TiPt$_2$NiSi$_4$ in Pm, No. 6 by GGA-PBE => V/N 15 Å³ per atom
YGa$_3$N$_4$ in Pm-3m, No. 221 by DFT-LDA => elastic stiffness constant C$_{11}$ 286.6 GPa, elastic stiffness constant C$_{12}$ 148.9 GPa, elastic stiffness constant C$_{44}$ 144.3 GPa
Ge$_2$ZrHfO$_6$ in Pmm2, No. 25 by GGA-PBEsol (remark: doubtful) => directionally averaged hole effective mass (harmonic mean) 0.710 mₑ
FeTa2O6 in P42/mnm, spins alternating (001) planes by PBEsol+U (remark: doubtful: it includes the strain energy of another functional's geometry) => energy relative to the ferromagnetically initialized state 2.83 meV per Fe atom
WMo2 in C2/m, -1% biaxial strain in the (001) plane by GGA-PBEsol => V/N 15 Å³ per atom
Ag2In4Sn in I4mm by GGA-PBE => near-Fermi-level density of states (DOS, window half-width ≈ 0.2 eV) 0.431 states/eV per atom
MgZnO$_2$ in P3m1, No. 156, -2.25% biaxial strain in the (0001) plane by PET-OMAD-S (machine-learned potential) => strain energy E$_s$ 8.030 meV atom⁻¹, average of the two in-plane principal stresses (tension taken as positive) -4.856 GPa
PbGe$_2$SiO$_8$ in Pmmm, No. 47, on the lattice of SnGe2SiO8 by GGA-PBE => computed direct gap E$_g$,dir 0.603 eV
Mo4SSe7 in P3m1, -3.6% biaxial strain in the (0001) plane, other dimensions held by HSE06@PBE => computed E$_g$ 1.0 eV
wurtzite AlP in P63mc, at 1 GPa by HSE06@PBE => computed E$_g$ 2.7 eV; vs measured: AlP (zincblende, F-43m) at ambient pressure: band gap 2.45 eV (298 K, indirect)
PbTi$_2$ZrS$_6$ in P4/mmm, No. 123 by PET-OMAD-S (machine-learned potential) => V/N 19 Å³ per atom
Ga$_2$AlN$_3$ in P3m1, No. 156 by DFT-LDA => density ρ 5.328 g/cm3, average nearest-neighbor distance 1.904 Å, lattice parameter a 3.129 Å, lattice constant c 7.661 Å, average distance from the N site to its 4 nearest neighbors 1.916 Å
titania (TiO$_2$) in Pca2$_1$, No. 29, at 6 GPa by SevenNet-0+D3(BJ) (machine-learned potential) => relative enthalpy ΔH (vs. fluorite phase) -125.3 meV atom⁻¹
CsNaHI in P4mm by revPBE (remark: doubtful) => directionally averaged hole effective mass (harmonic mean) 2.454 mₑ
MnNi$_3$Al$_2$ in P4/mmm, No. 123, -2.25% uniaxial strain along [100], other dimensions held by r2SCAN meta-GGA => net magnetization 0.8 μ_B/atom
SiGe in Pmma, No. 51, +1.8% shear strain between [010] and [100] by GGA-PBEsol => computed E$_g$ 0.2 eV; vs measured: Si0.5Ge0.5 (alloy, amorphous): optical gap 1.45 eV (film, hydrogenated a-Si,Ge:H, about 50 at.% Ge, glow discharge, Tauc plot)
WMo$_3$S$_5$Se$_3$ in Cm, No. 8, -1.5% biaxial strain in the (100) plane by GFN1-xTB (tight binding) (remark: doubtful: it relaxed to a cell whose proportions differ from the given one's by over 8%) => V/N 18 Å³ per atom
TaVGe$_2$ in R-3m, No. 166 by GGA-PBE (remark: not the ground state) => near-Fermi-level density of states (DOS, window half-width ≈ 0.2 eV) 1.058 states/eV per atom, average v$_F$ 2.256 10⁵ m/s, spin polarization around the Fermi energy 37.09 %, maximum site-projected spin moment 1.034 μB
ScInN$_2$ in R-3m, No. 166, -1.5% uniaxial strain along [0001] by GGA-PBE => CBM effective mass 0.74 mₑ
NaSb in P4/mmm, No. 123 by GGA-PBEsol => lowest zone-centre optic mode frequency (negative when imaginary) 112.8 1/cm
Pb$_4$Te$_3$Se in Pm-3m, No. 221, on the lattice of Ba4Te3Se by GGA-PBEsol (remark: without LO-TO splitting) => ω$_{max}$(Γ) 54 1/cm
ZnO, sheet by r2SCAN meta-GGA => electron affinity 3.3 eV
CdHf$_3$O$_4$H$_6$ in Fm-3m, No. 225, at 12 GPa by PBE0@PBE => computed direct gap E$_g$,dir 4.308 eV
ZrTi$_4$V$_2$N$_7$ in R3m, No. 160 by GGA-PBEsol (remark: doubtful: it includes the strain energy of another functional's geometry) => ΔH$_f$ -1.9 eV per atom
LaMnSi$_2$ in Cmcm, No. 63 by SCAN => net magnetization 0.5 μ_B/atom; vs measured: net moment 0.45 μB/atom (extrapolated to infinite field, at 4.2 K, by magnetic measurements, on a polycrystal)
SnZnTe2, sheet by LAK => computed E$_g$ 1.4 eV
GaAlO$_3$ in R-3c, No. 167 by PBE+D3(BJ) (remark: without LO-TO splitting) => ω$_{max}$(Γ) 712 1/cm
lutetium orthoniobate (LuNbO$_4$) in P-4m2, No. 115 by MACE-MPA-0+D3(BJ) (machine-learned potential) => lowest zone-centre optic mode frequency (negative when imaginary) -137.6 1/cm
K4Li2AsP in Amm2, +3% biaxial strain in the (001) plane, other dimensions held by GGA-PBE => average of the two in-plane principal stresses (tension taken as positive) 1.059 GPa
Mg$_2$CdZn$_5$O$_8$ in Cm, No. 8, -0.5% biaxial strain in the (001) plane by r2SCAN meta-GGA => V/N 12 Å³ per atom
cubic SrTiO3 in Pm-3m, -1% biaxial strain in the (111) plane by rigid-ion Morse (force field) => lowest zone-centre optic mode frequency (negative when imaginary) 167.8 1/cm
SnSiO$_4$ in Cmmm, No. 65, -1.5% biaxial strain in the (001) plane, other dimensions held by DFT-LDA => strain energy E$_s$ 7.738 meV atom⁻¹, average of the two in-plane principal stresses (tension taken as positive) -8.952 GPa